compound; space group; functional; result; measured
PdPtAgIn intermetallic; F-43m, cubic; DFT (r2SCAN); "imaginary part of the interband dielectric function at 3 eV 7.3; imaginary part of the interband dielectric function at 5 eV 5.5"; -
La6Ni2Al; Immm; DFT (r2SCAN); "hyperbolic window width 0.00 eV; mean imaginary dielectric constant ε₂ due to interband transitions at wavelengths of 800 to 2500 nm 50"; -
strontium aluminum phosphide (Sr3Al2P4); C2/c, monoclinic; DFT (r2SCAN); electron effective mass 0.76 m_e; -
CuPdSbSe3; P212121; DFT (r2SCAN); "Bader partial charge averaged over Cu sites 0.44 e; Bader partial charge averaged over Pd sites 0.15 e; Bader partial charge averaged over Sb sites 0.92 e; Bader partial charge averaged over Se sites -0.50 e"; -
Ag3PS4; Pmn21; GW (G0W0 from r2SCAN); "calculated minimum vertical gap between the valence and conduction bands 2.33 eV; Z_VBM 0.77; quasi-particle pole strength at the conduction band bottom 0.80; calculated band-gap energy (incl. SOC) 2.32 eV; calculated direct band gap with SOC 2.32 eV"; optical gap = 2.43 eV (at room temperature, by diffuse reflectance), band gap = 2.43 eV (powder, diffuse reflectance)
RhAcSbO6; P-31c, trigonal; DFT (r2SCAN); average volume per atom 14.4 Å^3/atom; -
CaPd2Bi intermetallic; Pmmn, orthorhombic; DFT (r2SCAN); "number of 4d electrons per palladium atom in filled states 9.5; palladium 4d band centre (filled states only, Fermi level at zero) -2.72 eV; number of 6s electrons per bismuth atom in filled states 1.8; bismuth 6s band centre (filled states only, Fermi level at zero) -11.37 eV; number of 6p electrons per bismuth atom in filled states 3.8; bismuth 6p band centre (filled states only, Fermi level at zero) -3.16 eV"; -
La6Ge2BiSe3; C2/m, monoclinic; r2SCAN+rVV10; "orbital-resolved DOS at E_F for La 5d (eV⁻¹ per La atom) 0.34; orbital-resolved DOS at E_F for La 4f (eV⁻¹ per La atom) 0.045; orbital-resolved DOS at E_F for Ge 4s (eV⁻¹ per Ge atom) 0.001; orbital-resolved DOS at E_F for Ge 4p (eV⁻¹ per Ge atom) 0.10; orbital-resolved DOS at E_F for Bi 6s (eV⁻¹ per Bi atom) 0.001; orbital-resolved DOS at E_F for Bi 6p (eV⁻¹ per Bi atom) 0.075"; -
yttrium palladium phosphide (YPd4P2); Pnma, orthorhombic; DFT (r2SCAN); DOS at the Fermi level 0.32 per eV per atom; -
Sr2Ag7 intermetallic; Cmcm, orthorhombic; DFT (r2SCAN); "number of 4d electrons per silver atom in filled states 9.9; silver 4d band centre (filled states only, Fermi level at zero) -4.91 eV"; -
Ba2RuCuGa6 intermetallic; R-3m, rhombohedral; DFT (r2SCAN); "real part of the dielectric function at 633 nm 3.5; imaginary part of the dielectric function at 633 nm 19"; -
WNb2Se4S2; P3m1, trigonal; hybrid DFT (HSE06); calculated energy gap 0.31 eV; -